PET-OMat-S (machine-learned potential) predicts that rhombohedral V<sub>2</sub>CO [No. 166] has a shear modulus (Hill average) of 100.4 GPa, a Young's modulus (Hill average) of 255.7 GPa, an elastic constant C11 of 330.7 GPa, an elastic constant C12 of 126.4 GPa, an elastic constant C13 of 112.9 GPa and an elastic constant C33 of 329.7 GPa.

PET-OMat-S (machine-learned potential) predicts that orthorhombic Ag<sub>2</sub>Na<sub>3</sub>Cl<sub>5</sub> [No. 71] has a shear modulus (Hill average) of 11.61 GPa and a Young's modulus (Hill average) of 30.84 GPa.

SevenNet-l3i5 (machine-learned potential) gives rhombohedral Al<sub>3</sub>InO<sub>6</sub> [No. 146] a shear modulus (Hill average) of 105.6 GPa, a Young's modulus (Hill average) of 269.6 GPa, an elastic constant C11 of 380.9 GPa, an elastic constant C12 of 156.8 GPa, an elastic constant C13 of 104.5 GPa and an elastic constant C33 of 333.5 GPa.

PET-MAD-S 1.6 (machine-learned potential) gives orthorhombic NbTiSi<sub>4</sub> [No. 22] a shear modulus (Hill average) of 126.0 GPa and a Young's modulus (Hill average) of 294.1 GPa.

MACE-MPA-0 (machine-learned potential) gives tetragonal ZrHfPb<sub>2</sub>O<sub>6</sub> [No. 123] a shear modulus (Hill average) of 79.91 GPa, a Young's modulus (Hill average) of 206.6 GPa, an elastic constant C11 of 267.6 GPa, an elastic constant C12 of 134.9 GPa, an elastic constant C13 of 95.48 GPa and an elastic constant C33 of 307.3 GPa.

GFN1-xTB (tight binding) gives triclinic Al<sub>2</sub>Ga<sub>3</sub>InP<sub>6</sub> [No. 1] a shear modulus (Hill average) of 35.77 GPa, a Young's modulus (Hill average) of 91.93 GPa and a highest zone-centre vibration of the computed cell of 395.3 cm⁻¹.

PET-OMat-S (machine-learned potential) gives fcc Ir [Fm-3m] a shear modulus (Hill average) of 214.3 GPa, a Young's modulus (Hill average) of 529.8 GPa, an elastic constant C11 of 558.3 GPa, an elastic constant C12 of 222.5 GPa, an elastic constant C44 of 252.3 GPa and a Poisson's ratio (Hill average) of 0.236. Measurements on it find a shear modulus of 210 GPa (fcc), a Young's modulus of 528 GPa, a C11 of 580 GPa (single crystal, 300 K), a C12 of 242 GPa (single crystal, 300 K), a C44 of 256 GPa (single crystal, 300 K) and a Poisson's ratio of 0.26.

DFT-PBEsol gives monoclinic Na<sub>2</sub>Sb<sub>2</sub>TeSe<sub>3</sub> [No. 6] a shear modulus (Hill average) of 21.26 GPa, a Young's modulus (Hill average) of 53.48 GPa, a highest zone-centre vibration of the computed cell of 187.1 cm⁻¹, an energy of mixing from NaSbTe2 and NaSbSe2 in the R-3m structure of 9.448 meV/atom, a Poisson's ratio (Hill average) of 0.258 and a longitudinal speed of sound in a polycrystal of 3.579 km/s.

PET-OMAD-S (machine-learned potential) gives In2Ga2AlP5 [Cm] a shear modulus (Hill average) of 36.68 GPa and a Young's modulus (Hill average) of 94.29 GPa.

MACE-MPA-0 (machine-learned potential) predicts that monoclinic Pt<sub>2</sub>Sn<sub>2</sub>S<sub>3</sub>Se<sub>3</sub>Te<sub>2</sub> [No. 6] (remark: doubtful: it relaxed to a cell whose proportions differ from the given one's by over 8%) has a shear modulus (Hill average) of 10.53 GPa, a Young's modulus (Hill average) of 26.56 GPa, a highest zone-centre vibration of the computed cell of 288.9 cm⁻¹, a Poisson's ratio (Hill average) of 0.261, a longitudinal speed of sound in a polycrystal of 2.257 km/s and a transverse speed of sound in a polycrystal of 1.283 km/s.

MACE-MPA-0 (machine-learned potential) gives hexagonal AgCo [No. 187] a shear modulus (Hill average) of 47.20 GPa, a Young's modulus (Hill average) of 126.8 GPa, an elastic constant C11 of 240.3 GPa, an elastic constant C12 of 145.4 GPa, an elastic constant C13 of 67.63 GPa and an elastic constant C33 of 197.5 GPa.

MACE-MPA-0 (machine-learned potential) predicts that orthorhombic FeZr<sub>3</sub>Sc<sub>3</sub>Te<sub>2</sub> [No. 38] has a shear modulus (Hill average) of 36.62 GPa, a Young's modulus (Hill average) of 94.48 GPa, a Poisson's ratio (Hill average) of 0.290, a longitudinal speed of sound in a polycrystal of 4.476 km/s, a transverse speed of sound in a polycrystal of 2.434 km/s and an elastic Debye temperature of 290.8 K.

GFN1-xTB (tight binding) predicts that cubic GaN has a shear modulus (Hill average) of 54.46 GPa, a Young's modulus (Hill average) of 137.8 GPa, an elastic constant C11 of 148.1 GPa, an elastic constant C12 of 72.66 GPa, an elastic constant C44 of 69.67 GPa and a Poisson's ratio (Hill average) of 0.265. In the lab, it shows a C11 of 285 GPa (4.7 K, picosecond acoustics). In the lab, GaN (F-43m) shows a Young's modulus of 293 GPa (film, Berkovich nanoindentation), a C12 of 149 GPa (film, 515 nm, 295 K, surface Brillouin scattering) and a C44 of 157.7 GPa (film, 515 nm, 295 K, surface Brillouin scattering). In the lab, GaN (P63mc) shows a Poisson's ratio of 0.183 (298 K). In the lab, GaN (wurtzite, P63mc) shows a shear modulus of 121 GPa (single crystal, indentation).

DFT-PBE predicts that tetragonal LuLaNa<sub>2</sub>O<sub>4</sub> [No. 119] has a shear modulus (Hill average) of 45.27 GPa, a Young's modulus (Hill average) of 117.0 GPa, a highest zone-centre vibration of the computed cell of 438.1 cm⁻¹, an energy of mixing from NaLaO2 and NaLuO2 in the I41/amd structure of 28.07 meV/atom, a longitudinal speed of sound in a polycrystal of 5.067 km/s and a hole mass (harmonic mean over directions) of 1.087 m_e.

DFT-PBEsol gives GaLuO3 [R3c] a shear modulus (Hill average) of 71.38 GPa, a Young's modulus (Hill average) of 186.4 GPa, an elastic constant C11 of 315.1 GPa, an elastic constant C12 of 167.2 GPa, an elastic constant C13 of 93.13 GPa and an elastic constant C33 of 185.9 GPa.

MACE-MPA-0 (machine-learned potential) gives trigonal SnC<sub>2</sub>Si<sub>9</sub> [No. 143] a shear modulus (Hill average) of 34.83 GPa, a Young's modulus (Hill average) of 89.05 GPa, an elastic constant C11 of 119.2 GPa, an elastic constant C12 of 49.39 GPa, an elastic constant C13 of 32.50 GPa and an elastic constant C33 of 135.8 GPa.

SevenNet-0 (machine-learned potential) predicts that Ta2NbSi6 [C222] has a shear modulus (Hill average) of 63.69 GPa and a Young's modulus (Hill average) of 169.8 GPa.

DFT-PBEsol gives trigonal SnCdSrH<sub>2</sub> [No. 156] (remark: doubtful) a shear modulus (Hill average) of 28.79 GPa, a Young's modulus (Hill average) of 70.16 GPa, an elastic constant C11 of 101.3 GPa, an elastic constant C12 of 36.93 GPa, an elastic constant C13 of 20.17 GPa and an elastic constant C33 of 48.20 GPa.

MACE-MPA-0 (machine-learned potential) gives SrCa3As2H2 [Fmmm] a shear modulus (Hill average) of 28.85 GPa, a Young's modulus (Hill average) of 72.08 GPa, a highest zone-centre vibration of the computed cell of 1060 cm⁻¹ and an energy of mixing from Sr2AsH and Ca2AsH in the P4/mmm structure of 17.15 meV/atom.

MACE-MPA-0 (machine-learned potential) predicts that cubic Yb<sub>4</sub>S<sub>3</sub>O [No. 221] has a shear modulus (Hill average) of 34.17 GPa, a Young's modulus (Hill average) of 86.97 GPa, a highest zone-centre vibration of the computed cell of 249.2 cm⁻¹, a Poisson's ratio (Hill average) of 0.272, a longitudinal speed of sound in a polycrystal of 3.653 km/s and a transverse speed of sound in a polycrystal of 2.043 km/s.

DFT-PBE predicts that hexagonal YLaCl<sub>6</sub> [No. 174] has a shear modulus (Hill average) of 17.10 GPa, a Young's modulus (Hill average) of 44.04 GPa, a highest zone-centre vibration of the computed cell of 253.0 cm⁻¹, a Poisson's ratio (Hill average) of 0.288, a longitudinal speed of sound in a polycrystal of 4.024 km/s and a transverse speed of sound in a polycrystal of 2.197 km/s.

MACE-MPA-0+D3(BJ) (machine-learned potential) gives Al2Ga2SbAs3 [Cmm2] a shear modulus (Hill average) of 30.89 GPa, a Young's modulus (Hill average) of 80.89 GPa, a highest zone-centre vibration of the computed cell of 336.9 cm⁻¹, an energy of mixing from Al4SbAs3 and Ga4SbAs3 in the P-43m structure of -3.152 meV/atom, a Poisson's ratio (Hill average) of 0.310 and a Vickers hardness (empirical estimate) of 4.664 GPa.

SevenNet-0 (machine-learned potential) gives monoclinic TaYO<sub>4</sub> [No. 4] a shear modulus (Hill average) of 73.23 GPa, a Young's modulus (Hill average) of 190.4 GPa, a Poisson's ratio (Hill average) of 0.300, a longitudinal speed of sound in a polycrystal of 5.827 km/s, a transverse speed of sound in a polycrystal of 3.116 km/s and an elastic Debye temperature of 449.5 K. As measured, TaYO4 (P2/c) has a Young's modulus of 182 GPa (film, nanoindentation).

PET-OMat-S+D3(BJ) (machine-learned potential) gives trigonal In<sub>4</sub>Se<sub>3</sub>S [No. 156] a shear modulus (Hill average) of 11.46 GPa, a Young's modulus (Hill average) of 30.16 GPa, an elastic constant C11 of 60.17 GPa, an elastic constant C12 of 20.72 GPa, an elastic constant C13 of 13.11 GPa and an elastic constant C33 of 38.90 GPa.